DFT results

We ran PBE0@PBE on AlBN2 in P3m1 and found that its computed VBM–CBM gap is 6.2 eV. When ordered In0.5Ga0.25Al0.25As in P-4m2 is calculated with DFT-HSE06, the computed VBM–CBM gap is 0.7 eV. We ran HSE06@PBE on Pb2AlNbO6 in P4/mmm and found that its computed VBM–CBM gap is 2.5 eV. We ran HSE06@PBE on HInO2 in Pmn21 and found that its computed VBM–CBM gap is 3.6 eV. Experiment gives it an optical gap of 3.7 eV (at an unstated temperature, by diffuse reflectance, on a powder). We ran DFT-PBE on TiVO4 in I-4m2 (+3.6% biaxial strain in the (001) plane, other dimensions held) and found that its computed VBM–CBM gap is 0.0 eV. We ran PBE+D3(BJ) on ordered Na0.5Li0.5Te0.25Se0.75 in P3m1 (under 0.5 GPa) and found that its computed VBM–CBM gap is 0.0 eV. We ran DFT (LDA) on Ag4Sc in I4/m (cell parameters taken from ScCd4) and found that its computed VBM–CBM gap is 0.0 eV. When ordered Sc0.5In0.5N in R-3m (biaxially strained by +2% in the (10-10) plane) is calculated with GW (G0W0 from PBE), the computed VBM–CBM gap is 2.3 eV. We ran PBEsol0 on ordered Na0.5Li0.5TaO3 in R32 and found that its computed VBM–CBM gap is 5.1 eV. We ran PBE+D3(BJ) on S3Se5W3Zr in P3m1 and found that its computed VBM–CBM gap is 0.0 eV. When Ba2O6SnTi in P4mm is calculated with PBEsol0, the computed VBM–CBM gap is 4.3 eV. When MoN2Zr in P-3m1 is calculated with revTPSS, the computed VBM–CBM gap is 0.0 eV. When CuAu-I-type MnPt (P = 10 GPa, initial space group P4/mmm) is calculated with DFT-PBEsol, the computed VBM–CBM gap is 0.0 eV. In the lab, MnPt (P4/mmm) at ambient pressure shows a band gap of 0 eV (metallic, no gap). We ran DFT (LDA) on CdI2-type HfSe2 (remark: doubtful: the gap is so narrow that the bands may be crossed or inverted) and found that its computed VBM–CBM gap is 0.0 eV. When it is measured, the band gap is 1.24 eV (300 K, transmittance and thermoreflectance). When ZrOS in F-43m is calculated with DFT-HSE06, the computed VBM–CBM gap is 2.2 eV. We ran DFT-PBEsol on ordered Fe3Ge0.5Si0.5 in P4/mmm ((001) biaxial strain, ε_∥ = +2%, ε_⊥ = 0) and found that its computed VBM–CBM gap is 0.0 eV. We ran DFT-HSE06 on columbite-type O2Sn and found that its computed VBM–CBM gap is 3.1 eV. Measurements on O2Sn (Pbcn) find a band gap of 3.74 eV (film, optical transmission). When ordered CoGe0.5Si0.5 in P21 ([100] axis strained by +1.5%, remaining dimensions unchanged) is calculated with DFT-r2SCAN, the computed VBM–CBM gap is 0.0 eV. We ran DFT-PBEsol on anti-CdCl2-type Cs2O and found that its computed VBM–CBM gap is 0.9 eV. In the lab, Cs2O (R-3m) shows a band gap of 2.0 eV (approximate). We ran PBEsol+SOC on InSb-I (biaxially strained by -1.5% in the (001) plane) and found that its computed VBM–CBM gap is 0.0 eV. Experiment gives unstrained InSb (F-43m) a band gap of 0.16 eV. We ran GW (G0W0 from LDA) on ordered Hf0.5Zr0.5O2 in P-4m2 ([001] axis strained by +3%, remaining dimensions unchanged) and found that its computed VBM–CBM gap is 6.1 eV. We ran DFT-PBE on Ag3BiCa3P2 in P-6 and found that its computed VBM–CBM gap is 0.0 eV. We ran DFT-PBEsol on RbCl in Pm-3m and found that its computed VBM–CBM gap is 4.9 eV. As measured, RbCl (Fm-3m) has a band gap of 8.5 eV. When CdS3Zn2 in Imm2 ((100) biaxial strain, ε_∥ = +1%, ε_⊥ = 0) is calculated with DFT-PBE, the computed VBM–CBM gap is 1.4 eV. When CdZnTe2 in P3m1 is calculated with PW91, the computed VBM–CBM gap is 0.8 eV. We ran DFT-HSE06 on ordered AlP0.5As0.5 in P3m1 (under +3.6% shear between [0001] and [1-100]) and found that its computed VBM–CBM gap is 2.3 eV. We ran DFT-PBE on CoRu7 in P4/mmm (+1.6% uniaxial strain parallel to [001]) and found that its computed VBM–CBM gap is 0.0 eV. We ran DFT-PBE on a sheet of BiCd2I and found that its computed VBM–CBM gap is 0.0 eV. When Ti3SiO8 in C2/m (on the lattice of Sn3SiO8) is calculated with DFT-PBEsol, the computed VBM–CBM gap is 1.2 eV. When Br4Sb in Cmmm is calculated with PBEsol+D3(BJ), the computed VBM–CBM gap is 0.0 eV. We ran DFT-PBEsol on ordered Ga0.75Al0.25As0.75Sb0.25 in P3m1 (biaxially strained by -1.2% in the (10-10) plane) and found that its computed VBM–CBM gap is 0.0 eV. We ran GW (G0W0 from LDA) on rock salt OZn (biaxially strained by +1.6% in the (001) plane) and found that its computed VBM–CBM gap is 2.5 eV. In the lab, unstrained OZn (phase not stated) shows a band gap of 3.2 eV (near room temperature).